DFT results

Within SevenNet-l3i5 (machine-learned potential), AlB2-type NbB2 (P6/mmm) (at 2 GPa) is found to have a volume of 9.3 Å³ per atom.

Measurements on unstrained YIn3 (Pm-3m) find a volume of 24.33 Å³/atom (diffraction). AuCu3-type YIn3 (Pm-3m) (+1.5% biaxial strain in the (001) plane) was studied in DFT-LDA, where its volume equals 23.5 Å³ per atom.

In experiments on NbPd3 (I4/mmm), the volume is 14.90 Å³/atom (diffraction). Within DFT-LDA, D022 NbPd3 is found to have a volume of 14.6 Å³ per atom.

rhombohedral ordered Mg0.5Zn0.5Se (R-3m, #166) was studied in DFT (PBEsol), where its volume equals 19.3 Å³ per atom.

Sc3YN (Pm-3m) was studied in PET-MAD-S 1.6 (machine-learned potential), where its volume equals 19.9 Å³ per atom.

When In (I4/mmm) is measured, the volume is 26.14 Å³/atom (diffraction). bct indium was studied in MACE-MPA-0 (machine-learned potential) (remark: doubtful), where its volume equals 27.2 Å³ per atom.

tetragonal Al5TaTiW (P4/mmm, #123) was studied in r2SCAN+SOC, where its volume equals 15.7 Å³ per atom.

Within rigid-ion Morse (force field), tetragonal ordered Mg0.5Zn0.5O (P-4m2, #115) (ε_biax = +0.8% in the (100) plane) is found to have a volume of 12.0 Å³ per atom.

In experiments on CaO (Fm-3m), the volume is 13.92 Å³/atom (298 K, diffraction). rocksalt quicklime (Fm-3m, #225) was studied in DFT (PBEsol), where its volume equals 13.6 Å³ per atom.

FeSi-type AlPt (pressure: 1.5 GPa) was studied in PW91, where its volume equals 14.7 Å³ per atom.

hexagonal LiBC (lithium borocarbide) (P63/mmc, #194) (-0.5% uniaxial deformation along [1-100]) was studied in CHGNet 0.3.0 (machine-learned potential), where its volume equals 7.8 Å³ per atom.

trigonal CNbTa (P-3m1, #164) (2/2 superlattice) was studied in DFT (r2SCAN), where its volume equals 14.0 Å³ per atom.